Calculated properties

Calculations on AsNa3Se3 [R3c] with SevenNet-l3i5+D3(BJ) (machine-learned potential) yield a ΔH_f of -0.83 eV per atom.
With PET-OMAD-S (machine-learned potential), we obtain for CN2Ti2W [P3m1] a lowest q = 0 optical phonon frequency ν_opt (minus sign if imaginary) of 119.7 cm-1.
Calculations on 6H-silicon carbide (input structure: variant 2 in space group P63mc) with PET-OMAD-S (machine-learned potential) yield a structural energy difference relative to the R3m form of -0.59 meV/atom.
Calculations on BaO2Sn [R3m] with SevenNet-0 (machine-learned potential) (remark: without LO-TO splitting) yield a maximum zone-center phonon frequency (no LO-TO splitting) of 441 cm-1.
With DFT-LDA, we obtain for GeSiTi2 [Pmmm] (-1% [001] uniaxial strain) a volume of 14.4 Å³/atom.
With GGA-PBE, we obtain for LiNaNi4O6 [P-3m1] a volume of 9.3 Å³/atom.
As measured, unstrained BaMg2P2 (P-3m1) has a = 4.367 Å (powder, Guinier X-ray diffraction). Calculations on BaMg2P2 [P-3m1] (biaxially strained by +1.5% in the (0001) plane) with GGA-PBEsol yield an a of 4.407 Å, a c lattice constant of 7.435 Å, a ρ of 3.292 g cm⁻³, an average nearest-neighbor distance of 2.745 Å, a shortest bond length from Ba to its first coordination sphere of 3.253 Å and a longest Ba bond length in the first coordination shell of 3.253 Å.
With GGA-PBE, we obtain for Al2Ga4N8SbSc [I-4m2] a ρ of 5.002 g cm⁻³, an average nearest-neighbor distance of 1.975 Å, an a of 6.624 Å, a c lattice constant of 9.255 Å and an average nearest-neighbor distance at the 4-coordinate Sb site of 2.203 Å.
Calculations on Re2S2SeTe [P3m1] with PBE+D3(BJ) yield a ΔH_f of -0.15 eV per atom.
In experiments on ZrN (Fm-3m), a = 4.567 Å (NaCl type) and the density is 7.3 g/cm³ (B1, X-ray). With GGA-PBE, we obtain for B1 zirconium nitride an a of 4.596 Å, a ρ of 7.199 g cm⁻³, an average nearest-neighbor distance of 2.298 Å, a shortest bond length from Zr to its first coordination sphere of 2.298 Å and a longest Zr bond length in the first coordination shell of 2.298 Å.
Calculations on ClHK2 [P4/mbm] (keeping the Tl2HCl lattice) with HSE06@PBE yield a calculated band-gap energy of 4.33 eV.
With PBEsol+D3(BJ), we obtain for Ge3N8Si3 [C2] (-0.5% [100] uniaxial strain) an average electron effective mass of 0.39 m0.
With GGA-PBEsol, we obtain for CsLaMoO5 [P4/nmm] (under 3 GPa) (remark: doubtful) a directionally averaged hole effective mass (harmonic mean) of 2.721 m0.
Calculations on GdGePt [Pnma] with PBE+U yield a ΔH_f of -1.07 eV per atom.
With HSE, we obtain for a sheet of TiSe2 (remark: doubtful: this k-mesh is coarse for a metal) a work function of 5.12 eV.
With GLLB-SC, we obtain for sodium niobate (NaNbO3) [Amm2] (remark: doubtful) a directionally averaged hole effective mass (harmonic mean) of 1.920 m0.
With GGA-PBEsol, we obtain for Mn2NiO3 [P-3m1] ([0001] axis strained by -2.4%, remaining dimensions unchanged) (remark: doubtful) an E(ε) − E(0) of 9.192 meV/atom.
With PBE+D3(BJ), we obtain for BiI8Nb [C2/m] (remark: doubtful: the gap is so narrow that the bands may be inverted) an average electron effective mass of 0.49 m0.
With GGA-PBE, we obtain for GeO6Si2 [C2] (remark: doubtful) a directionally averaged hole effective mass (harmonic mean) of 3.423 m0.
With GGA-PBEsol, we obtain for AlInO6Sc2 [R3] (under 2 GPa) a lowest q = 0 optical phonon frequency ν_opt (minus sign if imaginary) of 167.1 cm-1, a ⟨ε_∞⟩ of 4.475, a static refractive index n(0) averaged over directions of 2.115 and an optical anisotropy Δn (n_e − n_o) of -0.060.
Calculations on dihafnium sulfide (Hf2S) [P63/mmc] (-2.4% biaxial (0001) strain at constant perpendicular cell length) with SCAN yield a mean density of states in a window of roughly ±0.2 eV centred on E_F of 0.408 states/eV per atom.
With GGA-PBEsol, we obtain for S2Sb2Te [I4/mmm] (remark: doubtful) a mean density of states in a window of roughly ±0.2 eV centred on E_F of 0.135 states/eV per atom.
With PBE0, we obtain for O8SiZr3 [P-43m] a calculated minimum direct band gap of 6.507 eV.
With GGA-PBE, we obtain for Cd4Mg2Se3Te3 [P3m1] a ΔH_f of -0.68 eV per atom.
Calculations on zinc selenate (ZnSeO4) [Pnma] (keeping the ZnSO4 lattice) with HSE03 yield a calculated band-gap energy of 4.02 eV.
With GGA-PBE, we obtain for Hf3O8Sn [Pmm2] a calculated minimum direct band gap of 2.804 eV.
Calculations on WSeTe [P-6m2] (on the lattice of ReSeTe) with rev-vdW-DF2 yield a calculated band-gap energy of 0.42 eV.
With GGA-PBEsol, we obtain for SeTe8 [C2] an average nearest-neighbor distance at the 2-coordinate Se site of 2.689 Å.
With GGA-PBE, we obtain for BaSrTi2O6 [Fm-3m] (+1.5% biaxial strain in the (001) plane, other dimensions held) an E(ε) − E(0) of 6.252 meV/atom and a mean in-plane stress (negative in compression) of 5.443 GPa.
Experiment gives unstrained PbF2 (CaF2 type, Fm-3m) a band gap of 5.0 eV (approximate). With B3LYP, we obtain for lead fluoride (PbF2) [P212121] (sheared by +2.25% between the [100] and [010] axes) a calculated band-gap energy of 5.90 eV.
Calculations on an isolated sheet of gallium telluride (GaTe) with CHGNet 0.3.0 (machine-learned potential) (remark: without LO-TO splitting) yield a maximum zone-center phonon frequency (no LO-TO splitting) of 180 cm-1.
Calculations on In2MgO6Zn2 [R3m] (biaxially strained by +1.6% in the (0001) plane) with GGA-PBE (remark: doubtful) yield a directionally averaged hole effective mass (harmonic mean) of 2.977 m0.